wurtzite zinc sulfide(10-10) surface, 6.6 Å thick layer
functional: PBEsol
VBM depth below vacuum: 5.97 eV
expt.: ZnS (phase not stated): ionisation energy = 7.5 eV

CSi3 in P3m1, neutral C monovacancy (VC), 36-atom host supercell, C-rich regime
functional: LAK
remark: doubtful: it includes the strain energy of another functional's geometry
energy of formation: -1.62 eV

rutile titanium dioxide(100) surface, 6.9 Å thick layer
functional: PBEsol
VBM depth below vacuum: 7.82 eV
expt.: TiO2 (P42/mnm): ionisation energy = 8 eV ((110) face)

platinum tetrafluoride(010) surface in Fdd2, 9.6 Å thick layer
functional: PBE
electron work function: 8.21 eV

orthorhombic Ag3Sn(100) surface, 4.8 Å thick layer
functional: PBEsol
electron work function: 4.43 eV

WSeTe in P63mc, ultrathin sheet, 1 layer thick
functional: HSEsol
computed VBM–CBM gap: 1.95 eV

ZrTi2N3 in I4/mmm
functional: r2SCAN
density of states within about 0.4 eV of the Fermi energy: 0.396 states/eV per atom

alpha-quartz GeO2 in P3221, (0001) surface, 5.8 Å film
functional: HSE06@PBE
conduction band minimum below the vacuum level: 5.82 eV

HZO in P21
functional: PBE
computed VBM–CBM gap: 4.04 eV

In3GaSe3S in Cm, ultrathin sheet, 1 layer thick
functional: r2SCAN+D3(BJ)
average nearest-neighbor distance ⟨d_NN⟩: 2.536 Å
separation of the outermost nuclei along the surface normal: 5.358 Å
lattice parameter a: 3.893 Å
b lattice parameter: 6.774 Å

β-zirconium monosilicide(010) surface, 14.8 Å thick layer
functional: LDA
electron work function: 3.15 eV

Mg3ZnO4 in P3m1
functional: LDA
computed lowest direct band-gap energy E_dir: 2.176 eV

Ta3Pb in Pm-3n
functional: LDA
remark: doubtful
density of states within about 0.4 eV of the Fermi energy: 0.888 states/eV per atom

Be2Cd2HgTe5 in R3m
functional: r2SCAN
remark: doubtful: it includes the strain energy of another functional's geometry
formation enthalpy: -0.34 eV per atom

FeCo2 in P-3m1, (0001) surface, 18.2 Å film
functional: PBE+D2
density of states within about 0.2 eV of the Fermi energy: 1.146 states/eV per atom
electron spin polarization in an energy window around E_F: -65.22 %
maximum atom-resolved spin moment: 2.438 μ_B

Ba2ZrSnO6 in P4/mmm, N substitutional on O (NO) (next to 2 Sn), N doping level: 8.33%
functional: LDA
M_tot per cell: 1 μ_B
maximum atom-resolved spin moment: 0.598 μ_B

CdCrTe2(010) surface in R3m, 4.5 Å thick layer
functional: PBEsol
E_surf: 0.29 J/m2

HfSiC2(11-20) surface in R3m, 9.8 Å thick layer
functional: PET-OMAD-S (machine-learned potential)
E_surf: 1.42 J/m2

boron nitride in P-6m2, ultrathin sheet, number of layers: 4
functional: HSE06@PBE
computed lowest direct band-gap energy E_dir: 5.841 eV
expt.: BN (hexagonal layered, P63/mmc): smallest direct gap = 6.36 eV (film, 300 K, photocurrent excitation spectroscopy)

iridium(III) bromide in C2/m, ultrathin sheet, number of layers: 2
functional: r2SCAN+D3(BJ)
computed lowest direct band-gap energy E_dir: 1.970 eV

In3GaPSb3 in Pmm2, neutral Sb monovacancy (VSb) (site 1 of 3), 32-atom supercell, referenced to the pure elements
functional: r2SCAN
remark: doubtful: it includes the strain energy of another functional's geometry
energy of formation: 2.28 eV

ScInN2, thin (110)-oriented layer, slab thickness ca. 9 Å, Miller indices {100} in the underlying cubic lattice, Y substitution at the outermost Sc positions
functional: HSEsol
computed lowest direct band-gap energy E_dir: 0.980 eV

thortveitite-type scandium disilicate, Ti substitutional on Sc (TiSc), substitution level 1/10
functional: r2SCAN
computed largest gap near E_F: 3.218 eV
computed HOMO-LUMO gap: 1.118 eV

copper aluminum ditelluride in I-42d, Zn substitutional on Al (ZnAl), substitution level 1/8
functional: LDA
computed largest gap near E_F: 0.884 eV
computed HOMO-LUMO gap: 0.000 eV
expt.: undoped CuAlTe2 (I-42d): band gap = 2.06 eV

rutile tin dioxide in P42/mnm
functional: HSE06
computed lowest direct band-gap energy E_dir: 2.762 eV
expt.: band gap = 3.7 eV (rutile, 0 K)

Si5C in C2/m, neutral Si monovacancy (VSi) (site 3 of 5), 24 atoms/cell
functional: RPBE
density of states within about 0.4 eV of the Fermi energy: 0.212 states/eV per atom

YTiGe in P4/nmm, (100) surface, 4.0 Å film
functional: PBEsol
E_surf: 1.65 J/m2

MoPBr in P63mc, ultrathin sheet, number of layers: 3
functional: r2SCAN+D3(BJ)-ATM
computed VBM–CBM gap: 0.00 eV

beta-copper pyrophosphate(110) surface, 5.2 Å thick layer
functional: PBE
VBM depth below vacuum: 7.00 eV

RuCuAl4(100) surface in P4/nmm, 8.3 Å thick layer
functional: PBE
E_surf: 1.25 J/m2

Pt6CoPdSi8 in Pm
functional: PBEsol
density of states within about 0.4 eV of the Fermi energy: 0.253 states/eV per atom
ΔE_mix vs. P21/m Pt3PdSi4 and P21/m Pt3CoSi4: 1.723 meV/atom

beta-Si3N4 in P63/m, (0001) surface, 4.4 Å film
functional: HSE06@PBE
computed VBM–CBM gap: 2.61 eV
expt.: bulk Si3N4 (amorphous): band gap = 5.0 eV (stoichiometric)